Relaxed structures from a DFT study of Co on Li's site in LiTaO3 (R3c)

They can include metastable forms and reference structures, such as a clean host or a free molecule. Learned potentials proposed many of the starting structures, and made any amorphous part.

A periodic cell (CoLi15O48Ta16, charge +6, net moment 2 μB), relaxed in HSE06 with forces of up to 0.30 eV/Å left:
80
Lattice="5.1374 -8.8982 0 -5.1374 -8.8982 0 -5.1374 -2.9661 -9.201" pbc="T T T"
Li -7.646 -7.382 -9.132
Li -5.457 -11.8 -9.016
Ta -5.124 -14.814 -8.487
Ta -5.092 -5.914 -8.463
Ta -7.784 -10.277 -8.378
Ta -2.65 -10.298 -8.249
O -4.105 -16.102 -7.459
O -4.522 -13.264 -7.466
O -6.771 -11.654 -7.484
O -4.292 -10.582 -7.458
O -7.093 -8.812 -7.465
Li -5.171 -8.82 -7.473
O -4.083 -7.198 -7.461
O -6.732 -15.023 -7.426
O -1.569 -15.012 -7.432
O -1.84 -8.834 -7.443
O -4.505 -4.431 -7.354
O -4.201 -19.412 -7.299
O -1.708 -11.634 -7.25
Li -7.7 -13.309 -7.084
Li -2.582 -13.362 -6.956
Li -5.1 -17.737 -6.82
Ta -2.639 -16.261 -6.177
Ta -5.14 -11.936 -6.152
Ta -0.035 -11.864 -6.218
Ta -2.489 -7.349 -6.191
Li -5.158 -5.828 -5.411
O -3.231 -14.75 -5.163
O -6.173 -13.233 -5.2
O -5.842 -10.348 -5.181
O -3.466 -8.794 -5.182
O -6.041 -7.541 -5.168
O -3.54 -17.546 -5.113
O -1.017 -13.12 -5.073
O -3.601 -12.067 -5.073
Li -7.82 -10.403 -5.118
O -0.916 -7.615 -5.134
O -3.249 -5.973 -5.098
O -0.535 -10.383 -4.984
O -3.58 -3.215 -5.048
Li -2.461 -10.476 -4.813
Li 0.006 -5.948 -4.477
Ta -5.098 -8.876 -4.248
Ta -2.522 -4.527 -3.972
Ta -2.603 -13.429 -3.867
Ta -0.036 -8.835 -3.832
Li 0.054 -11.807 -3.427
O -1.915 -11.82 -2.898
O -1.382 -18.094 -2.772
O -1.616 -14.699 -2.77
O -4.184 -13.583 -2.8
O 0.95 -13.499 -2.822
O 1.076 -10.093 -2.771
O -1.632 -9.065 -2.767
O 0.637 -7.344 -2.814
O -1.563 -5.745 -2.849
O -1.885 -3.017 -2.84
O -4.223 -10.091 -2.693
O -4.611 -7.613 -2.599
Li -2.583 -16.382 -2.527
Li -2.513 -7.347 -2.281
Li 0.048 -3.05 -2.269
Ta 0.037 -14.611 -1.715
Ta 2.57 -10.601 -1.729
Ta -2.398 -10.524 -1.649
Co -5.163 -9.068 -1.527
Ta -0.011 -5.949 -1.519
O 2.609 -8.579 -0.719
O -0.788 -1.632 -0.698
O -3.569 -8.937 -0.551
O 3.917 -7.957 -0.625
O -1.141 -7.218 -0.559
O -0.641 -13.355 -0.488
O -3.502 -11.617 -0.525
O 1.658 -11.614 -0.455
O -0.926 -10.534 -0.488
O -3.666 -6.268 -0.54
O -0.595 -4.383 -0.519
O 1.575 -6.18 -0.418
Li 2.545 -4.452 -0.02

A periodic cell (CoLi15O48Ta16, charge +6, net moment 4 μB), relaxed in HSE06 with forces of up to 0.26 eV/Å left:
80
Lattice="5.1374 -8.8982 0 -5.1374 -8.8982 0 -5.1374 -2.9661 -9.201" pbc="T T T"
Li -5.149 -11.884 -9.197
Co -0.016 -11.896 -8.814
Ta -5.191 -14.771 -8.508
Ta -2.672 -10.314 -8.48
Ta -5.158 -6.056 -8.475
Ta -7.591 -10.304 -8.442
O -4.286 -19.586 -7.61
O -4.172 -16.176 -7.555
O -1.44 -11.708 -7.605
O -4.545 -4.299 -7.603
O -6.789 -15.058 -7.528
O -1.662 -15.049 -7.532
O -4.519 -13.3 -7.514
O -6.715 -11.686 -7.5
O -4.192 -10.622 -7.486
O -1.953 -8.854 -7.512
O -4.17 -7.232 -7.458
O -7.027 -8.867 -7.413
Li -7.7 -13.335 -6.957
Li -2.558 -13.337 -6.996
Li -0.084 -8.944 -6.989
Li -5.07 -8.989 -6.803
Ta -2.77 -16.307 -6.295
Ta -2.571 -7.36 -6.165
Ta -5.109 -11.896 -6.148
Ta 0.018 -11.868 -6.012
O -3.625 -17.611 -5.216
O -3.21 -14.822 -5.189
O -6.109 -13.185 -5.168
O -0.962 -13.216 -5.172
O -3.471 -12.123 -5.197
O -5.714 -10.318 -5.234
O -0.682 -10.336 -5.186
O -3.65 -8.657 -5.228
O -0.961 -7.62 -5.166
O -3.165 -5.826 -5.208
O -3.463 -3.112 -5.163
O -6.097 -7.52 -5.144
Li -2.628 -10.386 -4.753
Li -7.641 -10.284 -4.713
Li -5.033 -5.92 -4.624
Li -0.012 -5.939 -4.574
Ta -2.565 -13.463 -3.907
Ta -0.086 -8.854 -3.89
Ta -2.466 -4.395 -3.892
Ta -5.082 -8.957 -3.825
O -1.646 -17.982 -2.972
O -1.547 -14.73 -2.874
O -4.169 -13.602 -2.889
O 0.974 -13.543 -2.9
O -1.886 -11.899 -2.879
O -4.123 -10.282 -2.9
O 0.968 -10.185 -2.884
O -1.683 -9.11 -2.852
O -4.479 -7.399 -2.887
O 0.582 -7.372 -2.884
O -1.547 -5.718 -2.872
O -1.879 -2.892 -2.847
Li -2.638 -16.341 -2.45
Li -5.096 -11.949 -2.416
Li -2.541 -7.354 -2.444
Li 0.045 -11.88 -2.295
Ta 0.11 -14.732 -1.702
Ta -2.522 -10.572 -1.717
Ta 2.453 -10.333 -1.707
Ta 0.007 -5.935 -1.605
O -0.589 -13.332 -0.623
O -3.611 -11.651 -0.589
O 1.575 -11.61 -0.607
O -0.967 -10.58 -0.591
O 2.045 -8.782 -0.649
O -1.033 -7.246 -0.587
O -3.505 -6.231 -0.595
O 1.668 -6.149 -0.604
O -0.625 -4.353 -0.634
O -0.772 -16.374 -0.478
O -3.521 -8.953 -0.466
O -0.829 -1.365 -0.469
Li 2.536 -13.277 -0.119
Li -2.5 -13.361 -0.009

A periodic cell (CoLi15O48Ta16, charge +2, net moment 4 μB), relaxed in HSE06 with forces of up to 0.13 eV/Å left:
80
Lattice="5.1374 -8.8982 0 -5.1374 -8.8982 0 -5.1374 -2.9661 -9.201" pbc="T T T"
Li -7.675 -16.297 -9.177
Li -2.604 -16.301 -9.179
Li -5.129 -11.91 -9.196
Co 0.014 -11.807 -9.017
Ta -5.136 -14.828 -8.469
Ta -7.622 -10.356 -8.489
Ta -2.642 -10.343 -8.477
Ta -5.163 -6.003 -8.511
O -4.219 -19.535 -7.579
O -1.534 -11.684 -7.558
O -4.557 -4.312 -7.63
O -4.12 -16.134 -7.517
O -6.77 -15.046 -7.516
O -1.637 -15.048 -7.521
O -4.507 -13.292 -7.523
O -6.693 -11.692 -7.512
O -4.205 -10.586 -7.497
O -7.07 -8.861 -7.506
O -1.945 -8.842 -7.533
O -4.138 -7.205 -7.501
Li -5.135 -17.786 -6.923
Li -2.572 -13.351 -6.917
Li -7.713 -13.346 -6.933
Li -5.137 -8.884 -6.791
Ta -2.581 -16.314 -6.164
Ta -5.13 -11.882 -6.159
Ta -2.558 -7.406 -6.167
Ta -0.01 -11.865 -6.097
O -3.592 -17.625 -5.22
O -3.195 -14.787 -5.199
O -6.135 -13.181 -5.193
O -0.983 -13.199 -5.202
O -3.49 -12.097 -5.211
O -5.752 -10.342 -5.222
O -0.652 -10.339 -5.207
O -3.58 -8.711 -5.23
O -6.076 -7.642 -5.224
O -0.933 -7.628 -5.201
O -3.191 -5.868 -5.222
O -3.498 -3.169 -5.212
Li -2.549 -19.25 -4.589
Li -5.13 -14.839 -4.612
Li -2.61 -10.377 -4.584
Li -5.116 -5.978 -4.606
Ta -2.57 -13.376 -3.869
Ta -5.138 -8.901 -3.879
Ta -0.018 -8.89 -3.875
Ta -2.54 -4.446 -3.884
O -1.64 -18.016 -2.934
O -1.573 -14.67 -2.872
O -4.205 -13.564 -2.903
O 0.941 -13.563 -2.899
O -1.936 -11.83 -2.912
O -4.118 -10.206 -2.932
O 1.006 -10.191 -2.904
O -1.634 -9.107 -2.889
O -4.508 -7.363 -2.934
O 0.627 -7.362 -2.912
O -1.562 -5.755 -2.9
O -1.936 -2.922 -2.904
Li -5.127 -11.846 -2.337
Li 0.006 -11.847 -2.261
Li -2.581 -7.415 -2.33
Li 2.556 -7.446 -2.34
Ta 0.056 -14.789 -1.62
Ta -2.564 -10.433 -1.605
Ta 2.544 -10.368 -1.6
Ta 0.008 -5.938 -1.611
O -0.878 -16.273 -0.565
O -0.611 -13.328 -0.605
O -3.582 -11.699 -0.621
O 1.571 -11.669 -0.613
O -0.946 -10.608 -0.615
O -3.307 -8.889 -0.592
O 1.955 -8.83 -0.627
O -0.999 -7.26 -0.621
O -3.484 -6.164 -0.621
O 1.657 -6.147 -0.624
O -0.642 -4.395 -0.626
O -0.891 -1.592 -0.612

A periodic cell (CoLi15O48Ta16, charge +4, net moment 4 μB), relaxed in HSE06 with forces of up to 0.14 eV/Å left:
80
Lattice="5.1374 -8.8982 0 -5.1374 -8.8982 0 -5.1374 -2.9661 -9.201" pbc="T T T"
Li -7.641 -16.315 -9.192
Li -2.642 -16.287 -9.17
Co -5.069 -3.06 -8.909
Ta -5.148 -14.819 -8.456
Ta -7.593 -10.372 -8.526
Ta -5.178 -6.08 -8.521
Ta -2.69 -10.349 -8.415
O -4.313 -19.622 -7.662
O -4.573 -4.317 -7.623
O -4.132 -16.122 -7.506
O -1.643 -15.063 -7.515
O -6.781 -15.045 -7.51
O -4.521 -13.264 -7.527
O -6.717 -11.688 -7.493
O -1.55 -11.685 -7.504
O -4.245 -10.558 -7.467
O -7.137 -8.892 -7.488
O -1.93 -8.845 -7.537
O -4.148 -7.224 -7.48
Li -5.149 -17.766 -6.972
Li -2.593 -13.374 -6.953
Li -7.698 -13.339 -6.952
Li -5.178 -8.887 -6.746
Ta -2.605 -16.321 -6.155
Ta -2.566 -7.387 -6.162
Ta -5.126 -11.877 -6.148
Ta -0.04 -11.862 -6.033
O -3.62 -17.632 -5.209
O -3.203 -14.791 -5.18
O -6.127 -13.187 -5.179
O -0.975 -13.223 -5.164
O -3.495 -12.103 -5.193
O -5.753 -10.342 -5.201
O -0.676 -10.34 -5.167
O -3.581 -8.695 -5.218
O -6.09 -7.663 -5.234
O -0.942 -7.619 -5.179
O -3.183 -5.847 -5.212
O -3.495 -3.136 -5.209
Li -7.676 -10.318 -4.668
Li -5.111 -6.014 -4.689
Li -5.128 -14.836 -4.628
Li -2.645 -10.374 -4.601
Ta -2.577 -13.401 -3.869
Ta -5.135 -8.892 -3.875
Ta -0.062 -8.854 -3.883
Ta -2.482 -4.413 -3.904
O -4.512 -7.32 -2.957
O -1.631 -17.98 -2.904
O -4.212 -13.575 -2.887
O 0.941 -13.469 -2.906
O -1.946 -11.842 -2.893
O -4.122 -10.198 -2.922
O 1.002 -10.159 -2.863
O -1.647 -9.107 -2.862
O 0.602 -7.348 -2.901
O -1.58 -5.73 -2.879
O -1.896 -2.897 -2.869
O -1.585 -14.683 -2.835
Li -2.63 -16.327 -2.412
Li -5.088 -11.862 -2.436
Li -2.59 -7.407 -2.399
Li -0.027 -11.795 -2.241
Ta 0.125 -14.684 -1.727
Ta 2.495 -10.346 -1.653
Ta -2.571 -10.475 -1.618
Ta 0.023 -5.936 -1.617
O -0.595 -13.323 -0.602
O -3.609 -11.704 -0.609
O 1.593 -11.623 -0.582
O -0.957 -10.613 -0.614
O -3.364 -8.914 -0.553
O 2.025 -8.784 -0.62
O -1.011 -7.269 -0.616
O -3.514 -6.183 -0.625
O 1.653 -6.16 -0.601
O -0.678 -4.392 -0.624
O -0.782 -16.394 -0.505
O -0.835 -1.46 -0.499
Li 0.009 -8.969 -0.007

A periodic cell (CoLi15O48Ta16, charge +4, net moment 2 μB), relaxed in HSE06 with forces of up to 0.29 eV/Å left:
80
Lattice="5.1374 -8.8982 0 -5.1374 -8.8982 0 -5.1374 -2.9661 -9.201" pbc="T T T"
Li -7.639 -16.302 -9.194
Li -2.642 -16.293 -9.161
Co -0.008 -11.933 -8.824
Ta -5.146 -14.818 -8.462
Ta -7.622 -10.384 -8.521
Ta -2.693 -10.312 -8.472
Ta -5.179 -6.057 -8.513
O -4.322 -19.6 -7.642
O -1.449 -11.728 -7.628
O -4.541 -4.315 -7.613
O -4.131 -16.12 -7.507
O -1.641 -15.068 -7.511
O -6.774 -15.049 -7.506
O -4.517 -13.266 -7.531
O -6.706 -11.684 -7.495
O -4.202 -10.573 -7.466
O -7.154 -8.904 -7.49
O -1.921 -8.852 -7.542
O -4.143 -7.209 -7.477
Li -5.152 -17.759 -6.962
Li -2.58 -13.383 -6.967
Li -7.689 -13.341 -6.971
Li -5.176 -8.886 -6.757
Ta -2.609 -16.327 -6.155
Ta -5.121 -11.881 -6.152
Ta -2.565 -7.388 -6.159
Ta -0.004 -11.871 -6.021
O -3.623 -17.629 -5.201
O -3.197 -14.796 -5.173
O -6.119 -13.185 -5.175
O -0.967 -13.22 -5.168
O -3.481 -12.106 -5.204
O -0.682 -10.357 -5.167
O -5.742 -10.344 -5.208
O -3.579 -8.696 -5.22
O -6.09 -7.666 -5.238
O -0.945 -7.632 -5.178
O -3.179 -5.843 -5.209
O -3.473 -3.123 -5.197
Li -7.667 -10.307 -4.658
Li -5.11 -6.021 -4.712
Li -5.121 -14.852 -4.638
Li -2.648 -10.376 -4.585
Ta -2.578 -13.395 -3.867
Ta -5.136 -8.889 -3.879
Ta -0.065 -8.873 -3.868
Ta -2.484 -4.412 -3.898
O -4.51 -7.315 -2.965
O -1.627 -17.982 -2.912
O -4.215 -13.582 -2.89
O 0.952 -13.462 -2.905
O -1.97 -11.837 -2.878
O -4.125 -10.197 -2.923
O 1.01 -10.158 -2.856
O 0.591 -7.354 -2.895
O -1.582 -5.736 -2.878
O -1.888 -2.898 -2.865
O -1.588 -14.679 -2.831
O -1.655 -9.101 -2.847
Li -2.632 -16.335 -2.449
Li -5.086 -11.861 -2.427
Li -2.599 -7.407 -2.398
Li -0.034 -11.778 -2.239
Ta 0.125 -14.684 -1.729
Ta -2.599 -10.463 -1.599
Ta 2.525 -10.347 -1.635
Ta -0.01 -5.935 -1.623
O -0.595 -13.323 -0.603
O -3.616 -11.727 -0.62
O 1.594 -11.621 -0.585
O -0.977 -10.606 -0.604
O 2.025 -8.773 -0.633
O -1.033 -7.279 -0.624
O -3.516 -6.182 -0.629
O 1.648 -6.145 -0.603
O -0.676 -4.396 -0.616
O -0.77 -16.364 -0.514
O -3.458 -8.942 -0.491
O -0.84 -1.456 -0.493
Li 0.001 -8.976 -0.016

A periodic cell (CoLi15O48Ta16, charge +3, net moment 5 μB), relaxed in HSE06 with forces of up to 0.27 eV/Å left:
80
Lattice="5.1374 -8.8982 0 -5.1374 -8.8982 0 -5.1374 -2.9661 -9.201" pbc="T T T"
Li -7.668 -16.292 -9.192
Li -2.611 -16.278 -9.185
Co -0.003 -11.859 -9.058
Ta -5.146 -14.824 -8.465
Ta -7.626 -10.338 -8.486
Ta -2.653 -10.323 -8.483
Ta -5.154 -6.022 -8.487
O -4.247 -19.558 -7.599
O -1.496 -11.683 -7.595
O -4.552 -4.336 -7.602
O -4.13 -16.13 -7.515
O -6.783 -15.046 -7.517
O -1.647 -15.048 -7.524
O -4.517 -13.286 -7.523
O -6.703 -11.684 -7.519
O -4.197 -10.585 -7.491
O -7.086 -8.864 -7.494
O -1.943 -8.84 -7.53
O -4.147 -7.225 -7.492
Li -2.576 -13.346 -6.954
Li -5.144 -17.787 -6.945
Li -7.71 -13.341 -6.943
Li -5.144 -8.892 -6.771
Ta -2.594 -16.311 -6.163
Ta -5.134 -11.878 -6.163
Ta -2.565 -7.397 -6.163
Ta -0.009 -11.863 -6.088
O -3.608 -17.62 -5.214
O -3.214 -14.787 -5.192
O -6.14 -13.17 -5.189
O -0.992 -13.197 -5.201
O -3.495 -12.098 -5.208
O -5.752 -10.332 -5.231
O -0.667 -10.337 -5.205
O -3.585 -8.7 -5.226
O -6.088 -7.638 -5.225
O -0.941 -7.618 -5.188
O -3.189 -5.858 -5.216
O -3.497 -3.148 -5.201
Li -5.144 -14.825 -4.617
Li -2.631 -10.374 -4.62
Li -7.679 -10.332 -4.627
Li -5.115 -5.978 -4.63
Ta -2.579 -13.396 -3.889
Ta -5.147 -8.894 -3.881
Ta -0.048 -8.869 -3.888
Ta -2.534 -4.422 -3.887
O -1.653 -18.009 -2.937
O -1.578 -14.669 -2.869
O -4.206 -13.571 -2.902
O 0.943 -13.547 -2.897
O -1.942 -11.835 -2.901
O -4.128 -10.206 -2.934
O 0.982 -10.191 -2.894
O -1.654 -9.095 -2.872
O -4.512 -7.354 -2.938
O 0.609 -7.365 -2.902
O -1.563 -5.739 -2.899
O -1.924 -2.91 -2.878
Li -2.594 -16.333 -2.375
Li -5.116 -11.863 -2.377
Li -2.586 -7.382 -2.388
Li -0.007 -11.857 -2.257
Ta 0.07 -14.766 -1.644
Ta -2.56 -10.477 -1.649
Ta 2.475 -10.346 -1.644
Ta -0.006 -5.929 -1.611
O -0.854 -16.304 -0.56
O -0.609 -13.321 -0.611
O -3.606 -11.689 -0.623
O 1.569 -11.648 -0.606
O -0.974 -10.6 -0.608
O -3.433 -8.898 -0.563
O 1.95 -8.819 -0.629
O -1.025 -7.26 -0.625
O -3.491 -6.164 -0.62
O 1.653 -6.143 -0.622
O -0.648 -4.376 -0.629
O -0.87 -1.479 -0.56
Li -0.007 -8.941 0.001

A periodic cell (CoLi15O48Ta16, charge +6), relaxed in DD-RSH-CAM with forces of up to 0.20 eV/Å left:
80
Lattice="5.1374 -8.8982 0 -5.1374 -8.8982 0 -5.1374 -2.9661 -9.201" pbc="T T T"
Li -7.696 -7.417 -9.182
Li -5.445 -11.832 -9.027
Li -2.466 -7.653 -9.034
Ta -5.101 -14.81 -8.546
Ta -7.747 -10.289 -8.362
Ta -5.248 -5.829 -8.432
Ta -2.648 -10.367 -8.258
Li -5.111 -8.763 -7.64
O -4.011 -7.059 -7.583
O -4.064 -16.101 -7.47
O -6.693 -15.064 -7.471
Li -7.768 -13.391 -7.498
O -4.538 -13.287 -7.486
O -6.766 -11.702 -7.495
O -4.293 -10.628 -7.458
O -7.08 -8.818 -7.466
O -1.903 -8.839 -7.48
O -1.617 -14.987 -7.397
O -4.183 -19.431 -7.27
O -4.653 -4.479 -7.15
Li -5.124 -17.712 -7.125
O -1.722 -11.577 -7.122
Li -2.645 -13.31 -6.8
Ta -2.652 -16.291 -6.17
Ta -5.179 -11.959 -6.165
Ta -2.49 -7.331 -6.206
Ta 0.004 -11.81 -6.148
Li -5.153 -5.763 -5.463
O -3.488 -8.752 -5.225
O -6.043 -7.575 -5.194
O -0.909 -7.601 -5.162
O -3.527 -17.587 -5.107
O -3.2 -14.798 -5.127
O -6.165 -13.238 -5.15
O -3.61 -12.156 -5.107
Li -2.509 -10.51 -5.144
O -5.779 -10.391 -5.133
O -3.249 -5.98 -5.095
O -1.023 -13.083 -4.967
O -3.607 -3.18 -4.955
Li -7.732 -10.425 -4.905
O -0.589 -10.377 -4.91
Li 0.01 -5.928 -4.475
Ta -5.093 -8.857 -4.21
Ta -2.533 -4.543 -3.974
Ta -2.575 -13.457 -3.856
Ta 0.036 -8.806 -3.901
Li 0.049 -11.838 -3.369
O -1.904 -3.004 -2.882
O -1.401 -18.121 -2.8
O -4.185 -13.567 -2.777
O 0.967 -13.558 -2.794
Li -5.097 -11.878 -2.762
O -1.954 -11.865 -2.806
O 1.067 -10.074 -2.773
O -1.597 -8.953 -2.764
O 0.626 -7.327 -2.821
O -1.566 -5.709 -2.805
O -1.619 -14.719 -2.734
O -4.157 -10.145 -2.701
O -4.619 -7.637 -2.597
Li -2.584 -16.408 -2.41
Li -2.538 -7.283 -2.248
Ta 2.583 -10.595 -1.756
Ta -2.323 -10.371 -1.821
Ta 0.044 -14.696 -1.731
Co -5.182 -9.12 -1.525
Ta 0.013 -5.919 -1.523
O 2.557 -8.644 -0.697
O -0.831 -1.694 -0.67
O -0.898 -10.591 -0.559
O 3.843 -7.983 -0.582
O -0.581 -13.448 -0.453
O 1.668 -11.655 -0.497
O -1.125 -7.195 -0.52
O -3.68 -6.409 -0.526
O -3.61 -9.213 -0.413
O 1.566 -6.209 -0.407
O -0.522 -4.386 -0.437
O -3.454 -10.625 -0.134

A periodic cell (CoLi15O48Ta16, charge +6, net moment 4 μB), relaxed in DD-RSH-CAM with forces of up to 0.14 eV/Å left:
80
Lattice="5.1374 -8.8982 0 -5.1374 -8.8982 0 -5.1374 -2.9661 -9.201" pbc="T T T"
Li -7.686 -7.41 -9.189
Li -5.443 -11.829 -9.041
Li -2.439 -7.63 -9.046
Ta -5.095 -14.806 -8.541
Ta -5.252 -5.844 -8.403
Ta -2.667 -10.351 -8.255
Ta -7.729 -10.298 -8.35
Li -5.122 -8.768 -7.649
O -4.026 -7.072 -7.558
O -4.06 -16.106 -7.468
O -6.692 -15.067 -7.471
Li -7.767 -13.389 -7.474
O -4.516 -13.295 -7.473
O -6.758 -11.709 -7.485
O -4.312 -10.625 -7.454
O -7.078 -8.824 -7.454
O -1.911 -8.832 -7.474
O -1.612 -14.985 -7.361
O -4.19 -19.435 -7.286
O -1.716 -11.571 -7.157
O -4.637 -4.466 -7.167
Li -5.13 -17.713 -7.136
Li -2.621 -13.299 -6.824
Ta -2.656 -16.299 -6.158
Ta -5.172 -11.963 -6.173
Ta 0.003 -11.802 -6.154
Ta -2.501 -7.33 -6.201
Li -5.162 -5.781 -5.436
O -3.493 -8.737 -5.219
O -6.051 -7.576 -5.183
O -0.909 -7.608 -5.162
O -3.52 -17.599 -5.093
O -3.215 -14.818 -5.106
O -6.163 -13.229 -5.144
O -3.613 -12.15 -5.089
Li -2.523 -10.498 -5.114
O -5.764 -10.409 -5.121
O -3.243 -5.959 -5.108
O -1.04 -13.09 -5.001
O -0.603 -10.372 -4.923
O -3.616 -3.172 -4.947
Li -7.717 -10.419 -4.79
Li 0.005 -5.936 -4.488
Ta -5.104 -8.864 -4.207
Ta -2.537 -4.54 -3.976
Ta -2.571 -13.461 -3.861
Ta 0.032 -8.796 -3.906
Li 0.059 -11.843 -3.379
Li -5.079 -11.848 -2.957
O -1.447 -18.157 -2.858
O -1.902 -3.001 -2.876
O 0.971 -13.558 -2.789
O -4.178 -13.545 -2.766
O -1.895 -11.898 -2.802
O 1.045 -10.106 -2.783
O -1.581 -8.955 -2.757
O 0.622 -7.322 -2.819
O -1.566 -5.707 -2.811
O -1.615 -14.72 -2.745
O -4.087 -10.151 -2.75
O -4.639 -7.625 -2.61
Li -2.579 -16.417 -2.483
Li -2.522 -7.287 -2.268
Ta 2.56 -10.586 -1.763
Ta -2.293 -10.399 -1.835
Ta 0.041 -14.689 -1.727
Ta 0.011 -5.896 -1.525
Co -5.151 -9.123 -1.438
O 2.481 -8.62 -0.727
O -0.877 -10.583 -0.552
O 3.742 -7.905 -0.613
O -0.876 -1.654 -0.594
O 1.669 -11.659 -0.493
O -1.128 -7.178 -0.517
O -3.699 -6.444 -0.526
O -0.58 -13.446 -0.448
O -3.494 -9.276 -0.357
O 1.538 -6.172 -0.382
O -0.551 -4.375 -0.425
O -3.424 -10.706 -0.147

A periodic cell (CoLi15O48Ta16, charge +5, net moment 3 μB), relaxed in DD-RSH-CAM:
80
Lattice="5.1374 -8.8982 0 -5.1374 -8.8982 0 -5.1374 -2.9661 -9.201" pbc="T T T"
Li -7.615 -16.342 -9.185
Li -2.598 -16.261 -9.193
Li -5.174 -11.963 -9.185
Co 0.008 -11.89 -8.747
Ta -5.132 -14.856 -8.447
Ta -2.692 -10.357 -8.434
Ta -7.59 -10.315 -8.435
Ta -5.106 -6.1 -8.436
O -4.257 -19.599 -7.582
O -1.458 -11.732 -7.579
O -4.535 -4.34 -7.583
O -4.089 -16.137 -7.502
O -6.762 -15.113 -7.505
O -1.601 -15.063 -7.496
O -4.536 -13.305 -7.511
O -6.713 -11.694 -7.492
O -1.928 -8.907 -7.499
O -4.114 -7.277 -7.451
O -4.204 -10.624 -7.447
O -7.064 -8.871 -7.449
Li -5.132 -17.801 -6.971
Li -7.679 -13.379 -6.969
Li -2.578 -13.387 -6.983
Li -5.128 -8.927 -6.702
Ta -2.584 -16.341 -6.143
Ta -5.115 -11.912 -6.144
Ta -2.551 -7.422 -6.144
Ta 0.006 -11.894 -6.001
O -3.61 -17.624 -5.184
O -3.2 -14.824 -5.165
O -6.121 -13.199 -5.163
O -0.968 -13.235 -5.152
O -3.494 -12.154 -5.177
O -5.715 -10.369 -5.2
O -0.663 -10.371 -5.156
O -3.578 -8.709 -5.195
O -6.091 -7.686 -5.194
O -0.932 -7.644 -5.162
O -3.144 -5.89 -5.182
O -3.478 -3.168 -5.154
Li -2.647 -10.406 -4.698
Li -7.649 -10.332 -4.707
Li -5.084 -6.039 -4.689
Li -5.131 -14.856 -4.619
Ta -2.575 -13.478 -3.892
Ta -5.133 -8.926 -3.865
Ta -0.076 -8.864 -3.892
Ta -2.468 -4.434 -3.891
O -1.633 -18.044 -2.908
O -4.166 -13.63 -2.862
O 0.984 -13.537 -2.886
O -1.908 -11.91 -2.889
O -4.116 -10.227 -2.898
O 0.946 -10.219 -2.883
O -4.507 -7.388 -2.908
O 0.585 -7.404 -2.862
O -1.537 -5.732 -2.86
O -1.55 -14.712 -2.836
O -1.658 -9.131 -2.839
O -1.904 -2.924 -2.841
Li -2.623 -16.363 -2.464
Li -5.084 -11.938 -2.457
Li -2.549 -7.376 -2.468
Li 0.004 -11.891 -2.233
Ta 0.133 -14.73 -1.716
Ta -2.514 -10.581 -1.717
Ta 2.405 -10.364 -1.718
Ta 0.009 -5.961 -1.581
O -0.554 -13.364 -0.595
O -3.647 -11.647 -0.603
O 1.575 -11.634 -0.588
O -0.992 -10.661 -0.591
O 2.063 -8.835 -0.614
O -1.032 -7.263 -0.579
O -3.511 -6.281 -0.607
O 1.653 -6.203 -0.574
O -0.601 -4.4 -0.585
O -0.783 -16.339 -0.475
O -3.453 -8.978 -0.477
O -0.876 -1.453 -0.48

A periodic cell (CoLi15O48Ta16, charge +5, net moment 7 μB), relaxed in DD-RSH-CAM:
80
Lattice="5.1374 -8.8982 0 -5.1374 -8.8982 0 -5.1374 -2.9661 -9.201" pbc="T T T"
Li -7.601 -16.357 -9.183
Li -2.591 -16.243 -9.189
Li -5.195 -11.967 -9.182
Co 0.008 -11.891 -8.779
Ta -5.131 -14.856 -8.442
Ta -2.721 -10.354 -8.427
Ta -7.573 -10.292 -8.428
Ta -5.095 -6.127 -8.429
O -4.225 -19.573 -7.571
O -1.497 -11.717 -7.564
O -4.529 -4.381 -7.571
O -4.085 -16.137 -7.5
O -6.764 -15.117 -7.503
O -1.597 -15.062 -7.495
O -4.539 -13.302 -7.508
O -6.717 -11.691 -7.493
O -1.929 -8.911 -7.498
O -4.237 -10.608 -7.442
O -7.034 -8.85 -7.445
O -4.112 -7.312 -7.446
Li -5.129 -17.801 -6.974
Li -7.68 -13.382 -6.974
Li -2.58 -13.386 -6.985
Li -5.129 -8.927 -6.68
Ta -2.58 -16.339 -6.14
Ta -5.119 -11.909 -6.141
Ta -2.551 -7.428 -6.141
Ta 0.005 -11.894 -6.006
O -3.601 -17.624 -5.184
O -3.2 -14.817 -5.171
O -6.126 -13.202 -5.169
O -0.97 -13.229 -5.157
O -3.499 -12.146 -5.176
O -5.719 -10.368 -5.186
O -0.657 -10.373 -5.162
O -3.577 -8.713 -5.18
O -6.088 -7.683 -5.179
O -0.926 -7.647 -5.167
O -3.148 -5.898 -5.182
O -3.484 -3.172 -5.16
Li -2.641 -10.407 -4.709
Li -7.653 -10.337 -4.717
Li -5.087 -6.034 -4.702
Li -5.13 -14.857 -4.62
Ta -2.577 -13.475 -3.892
Ta -5.133 -8.925 -3.854
Ta -0.072 -8.864 -3.893
Ta -2.47 -4.438 -3.893
O -1.628 -18.045 -2.888
O -4.171 -13.625 -2.868
O 0.98 -13.526 -2.896
O -1.897 -11.911 -2.899
O -4.117 -10.222 -2.877
O 0.94 -10.228 -2.894
O -4.511 -7.392 -2.886
O 0.593 -7.402 -2.868
O -1.54 -5.739 -2.865
O -1.548 -14.704 -2.842
O -1.652 -9.137 -2.845
O -1.911 -2.927 -2.847
Li -2.62 -16.355 -2.466
Li -5.092 -11.94 -2.461
Li -2.543 -7.383 -2.472
Li 0.004 -11.891 -2.235
Ta 0.136 -14.715 -1.718
Ta -2.503 -10.59 -1.719
Ta 2.393 -10.37 -1.721
Ta 0.008 -5.961 -1.582
O -0.554 -13.356 -0.594
O -3.639 -11.652 -0.598
O 1.568 -11.637 -0.587
O -0.986 -10.664 -0.589
O 2.058 -8.84 -0.609
O -1.021 -7.262 -0.579
O -3.51 -6.27 -0.602
O 1.647 -6.194 -0.573
O -0.606 -4.41 -0.584
O -0.843 -16.26 -0.494
O -3.355 -8.965 -0.498
O -0.912 -1.545 -0.5
